Formula	Symmetry	System	Theory	Remark	Result	lab value
Co3Ni2	I4/mmm	-	PBEsol+DMFT	-	calculated bandgap 0.0 eV	-
KScSeTe	R3m	-	PBE0-1/3	-	calculated bandgap 2.9 eV	-
AgPt	P4/nmm	4 + 4 superlattice	HSEsol+SOC	-	calculated bandgap 0.0 eV	-
InRbPH	P63mc	-	mBEEF	-	hole conductivity effective mass (directional harmonic mean) 0.301 m_0	-
NiRhCo8	P4/m	-	BEEF-vdW	-	net spin moment 1.5 μB/atom	-
GaRhCuTi	F-43m	-	r2SCAN+SOC	-	cell volume per atom 14 Å³ per atom	-
GaRh2BaAs	I4mm	under biaxial strain of -0.5% in the (100) plane	GGA-PBEsol	-	wavenumber of the lowest-lying optical phonon at the Brillouin zone centre (negative if imaginary) 96.38 cm-1	-
Pb2CdSn2S5	R-3m	-	PET-MAD-S 1.6 (machine-learned potential)	without LO-TO splitting	highest optical phonon frequency at Γ 252 cm-1	-
ordered Ga0.25Al0.75P0.5As0.5	Pmm2	P = 3 GPa	r2SCAN50	-	calculated bandgap 4.1 eV	-
GaZnTi2	I4/mmm	-	HSE06	-	wavenumber of the lowest-lying optical phonon at the Brillouin zone centre (negative if imaginary) 177.3 cm-1	-
MgSe	P42/mnm	-	GGA-PBEsol	-	calculated direct band gap 2.500 eV	MgSe (zinc blende, F-43m): band gap = 4.05 eV (300 K)
CuIrHf	Cmcm	under biaxial strain of -1.5% in the (010) plane	r²SCAN	-	wavenumber of the lowest-lying optical phonon at the Brillouin zone centre (negative if imaginary) 86.71 cm-1	-
WTiC	I41md	-	r2SCAN-L	-	cell volume per atom 13 Å³ per atom	-
Ti6PtSn2	P-62m	-	MACE-MPA-0 (machine-learned potential)	-	incompressibility 123 GPa	-
MoPt2-type Pt2W	-	+3% biaxial strain parallel to (001), zero out-of-plane strain	PET-OMAD-S (machine-learned potential)	without LO-TO splitting	highest optical phonon frequency at Γ 178 cm-1	-
CsNaHgSe2	I-4m2	-	r2SCAN0	-	calculated bandgap 2.2 eV	-
ordered Sn0.875Si0.125	R3m	-	r2SCAN+SOC	-	N(E) within ~0.2 eV of EF 0.041 states/eV per atom	-
γ-TeO2	-	-3.6% strain applied along the [100] axis	r²SCAN	without LO-TO splitting	highest optical phonon frequency at Γ 813 cm-1	unstrained TeO2 (P43212): highest zone-centre phonon = 786 cm⁻¹ (single crystal, 85 K, Raman scattering)
Zr3Sb	Pm-3m	-	rSCAN	-	E_f -0.5 eV/atom	-
ordered ZnS0.25Se0.5Te0.25	Pmm2	-	LDA	-	cell volume per atom 22 Å³ per atom	-
As4Te5	P21/m	-	r2SCAN+D3(BJ)	-	E_f 0.1 eV/atom	-
ZnAuSr2	R3m	-	HSEsol	-	calculated bandgap 0.0 eV	-
InSc2C	R-3m	-	HSE06	-	wavenumber of the lowest-lying optical phonon at the Brillouin zone centre (negative if imaginary) 86.50 cm-1	-
ZnSn3O4	Amm2	-3% biaxial strain parallel to (001), zero out-of-plane strain	HSE06+D3	-	calculated direct band gap 2.583 eV; strain energy per atom 19.87 meV/atom; mean in-plane stress σ∥ (positive = tensile) -6.173 GPa	-
VTa2C	P63/mmc	-	r²SCAN	-	N(E) within ~0.2 eV of EF 0.974 states/eV per atom	-
NiAs-type ScTe	P63/mmc	-1% uniaxial strain along [1-100]	LDA	-	wavenumber of the lowest-lying optical phonon at the Brillouin zone centre (negative if imaginary) 124.2 cm-1	-
V2Pt	Fmmm	-	HSE06	-	E_f -0.4 eV/atom	-
stannite ZnAg2SiS4	-	-	HSE06	-	calculated bandgap 2.4 eV	ZnAg2SiS4 (monoclinic, Pc): band gap = 3.28 eV (direct)
SnPb2MgSe4	C2/m	-	r²SCAN	-	calculated bandgap 0.6 eV	-
SnC2N2S2	P-1	-	r2SCAN+rVV10	-	wavenumber of the lowest-lying optical phonon at the Brillouin zone centre (negative if imaginary) 41.02 cm-1	-
Si5C	Imm2	-	SevenNet-l3i5 (machine-learned potential)	doubtful: it relaxed to a cell whose proportions differ from the given one's by over 8%	cell volume per atom 17 Å³ per atom	-
AgBaI2Br	C2	-	PET-OMat-S (machine-learned potential)	-	aggregate shear-wave velocity VS 0.982 km/s; Debye temperature ΘD from the average sound velocity 95.87 K	-